Calculated properties

Li2MgS2 (space group P42/nmc) | DFT-r2SCAN | volume 18.3 Å³/atom
DySCl (space group P21/c) | DFT-PBE | volume 25.0 Å³/atom
orthorhombic MnBO<sub>3</sub> (space group Pnma, no. 62) | r2SCAN+U | volume 9.3 Å³/atom
tetragonal YBi<sub>2</sub>O<sub>4</sub>Cl (space group P4/mmm, no. 123) | DFT-HSE06 | volume 16.7 Å³/atom; vs measured: volume 16.46 Å³/atom (diffraction)
Gd2GeI2 (space group P-3m1) | r2SCAN+rVV10 | volume 33.4 Å³/atom
CsNa4Pt (space group I4/mcm) | DFT-r2SCAN | volume 40.3 Å³/atom
Cs2Ge2O5 (space group I213) | r2SCAN+U | volume 20.6 Å³/atom
rhombohedral Li<sub>8</sub>PtO<sub>6</sub> (space group R-3, no. 148) | DFT-r2SCAN | volume 8.4 Å³/atom
trigonal cobalt antimony sulfide (CoSbS) (space group P3m1, no. 156) | DFT-r2SCAN | volume 20.2 Å³/atom; vs measured: CoSbS (Pmn21): volume 17.15 Å³/atom (diffraction)
cubic Ta<sub>2</sub>O<sub>3</sub>I<sub>4</sub> (space group I4<sub>1</sub>32, no. 214) | DFT-r2SCAN | volume 34.1 Å³/atom
tetragonal SrCaSb (space group I4/mmm, no. 139) | r2SCAN+rVV10 | volume 34.1 Å³/atom
rhombohedral Li<sub>2</sub>SnBr<sub>6</sub> (space group R-3, no. 148) | r2SCAN+rVV10 | volume 26.6 Å³/atom